{"compound": "defect chalcopyrite CdIn2Te4", "space_group": "I-4", "system": "at 3 GPa", "method": "HSE06", "calculated direct gap Eg,dir [eV]": 1.675, "measured": "CdIn2Te4 (I-4) at ambient pressure: smallest direct gap 1.25 eV"}
{"compound": "MgSnO₃", "space_group": "P2₁/m", "system": "(001) in-plane biaxial strain of -1.5%", "method": "r2SCAN", "calculated direct gap Eg,dir [eV]": 2.242}
{"compound": "Cu₂CdSiSeTe₃", "space_group": "Cm", "system": "ε_[100] = -1%, uniaxial", "method": "HSE06", "calculated direct gap Eg,dir [eV]": 1.282, "strain energy [meV atom⁻¹]": 0.542, "uniaxial stress (tension positive) [GPa]": -0.647}
{"compound": "Cd6Te5Se", "space_group": "Cm", "system": "+0.75% biaxial strain in the (010) plane", "method": "TPSSh", "calculated direct gap Eg,dir [eV]": 1.207}
{"compound": "Mg2ZnO3", "space_group": "Immm", "system": "+1.2% shear strain between [010] and [100]", "method": "PBEsol", "calculated direct gap Eg,dir [eV]": 3.477}
{"compound": "Sc₂InGaN₄", "space_group": "P3m1", "system": "ε_[0001] = +1.6%, uniaxial", "method": "DD-r2SCANH", "calculated direct gap Eg,dir [eV]": 2.610}
{"compound": "RbYTe₂", "space_group": "P6₃/mmc", "method": "HSE06", "calculated direct gap Eg,dir [eV]": 2.922}
{"compound": "InGaBP₃", "space_group": "P6₃mc", "system": "(0001) plane strained biaxially by -3%, remaining dimensions unchanged", "method": "sX-LDA", "remark": "doubtful: the gap is so narrow that the bands may be crossed or inverted", "calculated direct gap Eg,dir [eV]": 0.338}
{"compound": "SrSb₂SnO₆", "space_group": "R3", "system": "ε_[0001] = +4.5%, uniaxial", "method": "HSE12", "calculated direct gap Eg,dir [eV]": 4.757}
{"compound": "Ge₂Si", "space_group": "Imm2", "method": "PBEsol", "calculated direct gap Eg,dir [eV]": 0.973}
{"compound": "Na₂YBiTe₃Se", "space_group": "Pm", "system": "(010) in-plane biaxial strain of +1%", "method": "HSE06", "calculated direct gap Eg,dir [eV]": 2.235}
{"compound": "NaK₂Br₃", "space_group": "I4/mmm", "method": "SCAN", "calculated direct gap Eg,dir [eV]": 4.818}
{"compound": "CuPt-ordered GaAlAs₂", "system": "(0001) in-plane biaxial strain of +0.75%", "method": "HSE12s", "calculated direct gap Eg,dir [eV]": 1.674}
{"compound": "Cs₂NaRhI₄Br₂", "space_group": "C2/m", "system": "same cell size and shape as Rb₂NaRhI₄Br₂", "method": "DD-r2SCANH", "calculated direct gap Eg,dir [eV]": 3.408}
{"compound": "Al₆P₂AsSb₃", "space_group": "P3m1", "system": "same cell size and shape as Ga₆P₂AsSb₃", "method": "HSE06", "calculated direct gap Eg,dir [eV]": 1.100}
{"compound": "Rb₃K₃OS₂", "space_group": "Fmm2", "method": "PBEsol", "calculated direct gap Eg,dir [eV]": 1.581}
{"compound": "Sr2AlO3H", "space_group": "I4mm", "method": "MN12-L", "calculated direct gap Eg,dir [eV]": 4.643}
{"compound": "AgAlSe₂", "space_group": "I4̄2d", "system": "same cell size and shape as AgAlS₂", "method": "TASK", "calculated direct gap Eg,dir [eV]": 3.149, "measured": "unstrained AgAlSe2 (I-42d): band gap 2.7 eV (powder, diffuse reflectance)"}
{"compound": "CaSeS", "space_group": "Cmcm", "method": "HSEsol", "calculated direct gap Eg,dir [eV]": 1.601}
{"compound": "InSe", "space_group": "C2/m", "system": "under uniaxial strain of -4.5% in the [001] direction, other dimensions fixed", "method": "HSE06+D3", "calculated direct gap Eg,dir [eV]": 2.021, "strain energy [meV atom⁻¹]": 4.023, "uniaxial stress (tension positive) [GPa]": -1.123, "measured": "unstrained InSe (rhombohedral, R3m): smallest direct gap 1.35 eV"}
{"compound": "Cu₂MgSiSe₂Te₂", "space_group": "C2", "method": "B3PW91", "calculated direct gap Eg,dir [eV]": 2.089}
{"compound": "BaCaPBr", "space_group": "R3m", "method": "HSE06", "calculated direct gap Eg,dir [eV]": 2.253}
{"compound": "2H-WTe₂", "system": "ε_[0001] = +0.8%, uniaxial", "method": "rVV10", "calculated direct gap Eg,dir [eV]": 0.922}
{"compound": "B₂Al₄AsSb₅", "space_group": "P3m1", "system": "sheared by +6.75% between the [0001] and [11̄00] axes", "method": "r2SCAN", "remark": "doubtful: the gap is so narrow that the bands may be crossed or inverted", "calculated direct gap Eg,dir [eV]": 0.069}
{"compound": "ZrSnSSe₃", "space_group": "P3m1", "system": "P = 0.5 GPa", "method": "r2SCAN+D3(BJ)", "calculated direct gap Eg,dir [eV]": 1.277}
{"compound": "Ag₂VPO₆", "space_group": "C2/m", "system": "(010) in-plane biaxial strain of +1%", "method": "HSE06", "calculated direct gap Eg,dir [eV]": 3.410}
{"compound": "Al₃InAs₄", "space_group": "P4̄3m", "system": "P = 1.5 GPa", "method": "PBEsol", "calculated direct gap Eg,dir [eV]": 1.445}
{"compound": "CaZnAsF", "space_group": "P4/nmm", "method": "DD-RSH-CAM", "calculated direct gap Eg,dir [eV]": 2.362}
{"compound": "LuGaNb₂O₈", "space_group": "Cm", "method": "PBEsol", "calculated direct gap Eg,dir [eV]": 3.597}
{"compound": "MgSe", "space_group": "R3m", "method": "HSE06", "calculated direct gap Eg,dir [eV]": 3.633, "measured": "MgSe (zinc blende, F-43m): band gap 4.05 eV (300 K)"}
{"compound": "GaAl3N4", "space_group": "P-43m", "method": "B3LYP", "calculated direct gap Eg,dir [eV]": 5.302, "measured": "Al0.75Ga0.25N (alloy, wurtzite, P63mc): band gap 5.25 eV (film, 300 K, deep-UV photoluminescence)"}
{"compound": "Ga₄AlP₄Sb", "space_group": "Imm2", "system": "(001) in-plane biaxial strain of -1%", "method": "HSE06", "calculated direct gap Eg,dir [eV]": 1.399, "strain energy [meV atom⁻¹]": 1.872, "mean in-plane stress σ∥ (positive = tensile) [GPa]": -1.384}